1. hexagonal TaNb5N6 (P-6m2): HLE17 calculated E_gap 0.00 eV
2. tetragonal TiZr2Al (I4/mmm), fixed ScZr2Al cell: TM calculated E_gap 0.00 eV
3. Mg2GaSi (Amm2): HISS calculated E_gap 0.00 eV
4. 6H-carborundum (P6_3mc), (10-10) plane strained biaxially by -1%: HSE06 calculated E_gap 2.87 eV [expt.: unstrained SiC (6H, P63mc): band gap = 2.9 eV (298 K)]
5. WMoRuPt (Ama2): SG4 calculated E_gap 0.00 eV
6. LN-type zinc tin trioxide, ε_[1-100] = +4.5%, uniaxial: HSE06 calculated E_gap 2.91 eV [expt.: unstrained ZnSnO3 (R3c): band gap = 3.4 eV]
7. rhombohedral Ba3Y4O9 (R-3), fixed Ba3In4O9 cell: GW (G₀W₀@HSE06) calculated E_gap 5.64 eV [expt.: unstrained Ba3Y4O9 (R3): band gap = 5.59 eV (powder, diffuse reflectance)]
8. Y2AgHgGa4Al2 (C222): HSE06 calculated E_gap 0.00 eV
9. Hf3SnO8 (I-42m), +3.6% biaxial strain in the (001) plane: HSE06 calculated E_gap 4.88 eV
10. 1T-platinum disulphide: HSE06+D3 calculated E_gap 1.33 eV [expt.: band gap = 0.7 eV (powder, quoted from Hulliger)]
11. cubic antiperovskite Mg3NSb, at p = 6 GPa: optB88-vdW calculated E_gap 0.94 eV [expt.: Mg3NSb (Pm-3m): smallest direct gap = 1.3 eV (film, 295 K, optical absorption onset)]
12. InAl3Sb4 (Pmm2), +1.6% uniaxial strain along [100], other dimensions held: HSE06 calculated E_gap 1.33 eV